Calculated properties

trigonal GaAlNAs [P3m1] | PBEsol | density of states within about 0.4 eV of the Fermi level: 0.137 states/eV per atom
InN, neutral Cu interstitial defect (Cu_i), 36-atom cell | WC | calculated gap between filled and empty levels: 0.000 eV
SnZnS2, freestanding sheet | HSE06 (remark: doubtful) | electron affinity: 4.17 eV
orthorhombic FeCoPtNi [Pmmm], Ag substitutional on Co (Ag_Co), 1 in 8 | r2SCAN (remark: doubtful: it includes the strain energy of another functional's geometry) | substitution energy: 1.00 eV
calcite-type InBO3, F substitutional on O (F_O), 1 in 24 | PBEsol | calculated widest gap near the Fermi level: 2.439 eV | calculated gap between filled and empty levels: 0.000 eV; vs expt.: undoped InBO3 (calcite type, R-3c): band gap 5.3 eV (powder)
monoclinic ordered In0.25Al0.75P0.5As0.5 [Pm], Sn substitutional on P (Sn_P) (next to 3 Al and 1 In), under +2.4% of biaxial strain in the (001) plane ({0001} on the underlying hexagonal axes), 1 in 8 | PBE (remark: doubtful: the moment doesn't fit the electron count, so bands are partly filled on this k-mesh) | net spin moment of the cell: 0.576 μB | largest spin moment on one atom: 0.104 μB
monoclinic SiP [C2/m] | HSE06@PBE | calculated band gap: 1.50 eV; vs expt.: SiP (Cmc21): band gap 1.71 eV
tetragonal LiBS2 [I-42d] | PBE | lattice constant a: 5.387 Å | lattice constant c: 8.240 Å | density: 2.274 g/cm³ | mean distance to the nearest neighbour: 2.066 Å | mean distance from B to its 4 nearest neighbours: 1.944 Å
BiSbTe3, neutral Sb vacancy (V_Sb) in a sheet, 20-atom cell, from the pure elements | PET-OMat-S (machine-learned potential) | formation energy: 1.41 eV
tetragonal ordered Ba0.5Sr0.5HfO3 [I-42m] | PBEsol | formation energy: -3.49 eV/atom
(11-20)-oriented trigonal Al2NP surface [P3m1], 8.7 Å film | PBEsol (remark: doubtful: it includes the strain energy of another functional's geometry) | surface energy: 0.41 J/m2
orthorhombic HfTa2NbC4 [Cmmm] | PBE | formation energy: -0.75 eV/atom
monoclinic HfTiVMoO8 [P2] | MACE-MPA-0 (machine-learned potential) | volume: 13.0 Å³/atom
(11-20)-oriented rhombohedral ordered CdS0.5Se0.5 surface [R3m], 4.3 Å film | HSE06 | electron affinity: 3.55 eV
rocksalt LiBr, neutral Br vacancy (V_Br), 54-atom cell, Li-rich | PBE | formation energy: 0.87 eV
orthorhombic HfSnO4 [Cmmm], N substitutional on O (N_O) (next to 2 Hf and 1 Sn), under -0.8% of biaxial strain in the (010) plane ({110} on the underlying tetragonal axes), 25% N | PBEsol | net spin moment of the cell: 1 μB | largest spin moment on one atom: 0.530 μB
tetragonal KLaZr2O6 [I-42m] | r2SCAN | hole mass (harmonic mean over directions): 1.354 m_e
CoAl2, thin (001)-oriented layer, about 8 Å thick | PBEsol (remark: doubtful) | work function: 3.38 eV
monoclinic Sb4AsTe4Br [Cm], freestanding sheet, 2 layers | PBE+D3(BJ) | cleavage energy: 0.44 J/m2
(11-20)-oriented rhombohedral ScTaC2 surface [R-3m], 9.5 Å film | RPBE | work function: 3.17 eV
(101)-oriented tetragonal PdNi2 surface [I4/mmm], 5.2 Å film | PBE | net magnetic moment: 0.61 μB/atom
monoclinic BAl3N4 [Pm] | PBEsol | volume: 9.3 Å³/atom
MgHgZn2S4 [P3m1], Sb substituting for S (next to 3 Hg and 1 Zn), 1 in 16 | LDA (remark: doubtful: it includes the strain energy of another functional's geometry) | substitution energy: 2.10 eV
(11-20)-oriented trigonal InGaNAs surface [P3m1], 5.6 Å film | LDA | ionization energy: 4.99 eV